First-principles data

At the MACE-MPA-0+D3(BJ) (machine-learned potential) level, PbCdZn2Se4 in I-4 (remark: without LO-TO splitting) shows a highest zone-center phonon of 202 cm-1.

According to DFT-PBEsol, EuCuSb in #194 (remark: doubtful: the average over energy may be far from the value at the Fermi level itself, and can even change the other way) has a density of states within about 0.4 eV of the Fermi level of 2.431 states/eV per atom and a spin polarisation near the Fermi level of 95.71 %.

At the DD-PBE0 level, orthorhombic gadolinium aluminate shows a calculated widest gap near the Fermi level of 7.243 eV, a calculated gap between filled and empty levels of 7.243 eV and a largest spin moment on one atom of 6.929 μB. Experiment gives it an optical gap of 7.08 eV (host exciton energy) and an ordered moment of 6.1 μB (for Gd, below 0.83 of the Néel temperature, neutron diffraction).

According to AM05, Ti2V4MoWSi4 in Cm (remark: doubtful: it includes the strain energy of another functional's geometry) has a formation energy of -0.33 eV/atom.

According to DFT (r2SCAN), Sn2Ge5Se3Te4 in #1 has a lattice constant a of 4.143 Å, a lattice constant b of 4.537 Å and a lattice constant c of 21.29 Å.

According to rVV10, a 2D sheet of GaSF in #156 (1 layer) has a hole mass (harmonic mean over directions) of 0.380 m_e.

According to hybrid DFT (HSE06), La4Ni3PdZn2 in #8 has a volume of 21.3 Å³/atom.

According to hybrid DFT (HSE06), the (100) surface of Ba4AsBr5 in Immm (9.7 Å film) has an electron affinity of 1.82 eV.

According to r2SCAN+SOC, Hf2Ti3Si4 in #14 has a density of states within about 0.4 eV of the Fermi level of 0.562 states/eV per atom.

According to HSEsol, a 2D sheet of Mg2CoBr6 in #162 (2 layers) has an electron affinity of 4.21 eV.

According to hybrid DFT (HSE06), Fr3RbCuAg3 in #69 has an energy of mixing from Fr3RbAg4 and Fr3RbCu4 in the Pmmm structure of 1.587 meV/atom.

At the hybrid DFT (HSE06) level, a neutral Sb vacancy (site 2 of 3) in Y2ZnSb4 in P-4m2 (28-atom cell, from the pure elements) (remark: doubtful: it includes the strain energy of another functional's geometry) shows a formation energy of 0.99 eV.

According to HSE12, the (11-20) face of ordered Hg0.2Zn0.8S0.6Te0.4 in #160 (6.1 Å film) has an electron affinity of 3.47 eV.

According to SG4, a neutral missing P atom (site 3 of 5) in Mo8P5 in #6 (26-atom cell) has a density of states within about 0.4 eV of the Fermi level of 0.660 states/eV per atom.

At the DFT (r2SCAN) level, Zn2STe in R3m shows a lattice constant a of 4.074 Å and a lattice constant c of 39.97 Å.

According to DFT (LDA), a neutral missing C atom in Zr4CO in #30 (24-atom cell) has a density of states within about 0.4 eV of the Fermi level of 0.753 states/eV per atom.

According to hybrid DFT (HSE06), neutral antisite Zn on the Cd sublattice in ordered Mg0.25Cd0.25Zn0.5O in #82 (32-atom cell) has a calculated widest gap near the Fermi level of 2.552 eV and a calculated gap between filled and empty levels of 2.552 eV.

At the PET-OMat-S (machine-learned potential) level, P incorporated on the N sublattice in LaHfNO2 in #24 (1 in 6) shows a substitution energy of 2.48 eV.

According to r2SCAN+SOC, the (101) face of Ta5Cu4Ge4 in #87 (10.3 Å film) has a density of states within about 0.2 eV of the Fermi level of 0.431 states/eV per atom.

At the DFT-PBEsol level, the (11-20) face of SnGeSiO6 in #149 (4.8 Å film) shows an electron affinity of 6.12 eV.

According to DFT (r2SCAN), the (110) surface of Sc5SiS4 in I4/m (17.5 Å film) has a surface energy of 0.91 J/m2.

According to MACE-MPA-0+D3(BJ) (machine-learned potential), a neutral Th interstitial in ThS2 in Fm-3m (48-atom cell, S-rich) has a formation energy of 6.18 eV.

At the DFT (r2SCAN) level, Sr3LaMgIn3 in #160 shows a volume of 33.1 Å³/atom.

At the r2SCAN+D3(BJ)-ATM level, a neutral missing La atom (site 2 of 2) in LaZnAl in #44 (24-atom cell) (remark: doubtful: the average over energy may be far from the value at the Fermi level itself, and can even change the other way) shows a density of states within about 0.4 eV of the Fermi level of 0.497 states/eV per atom.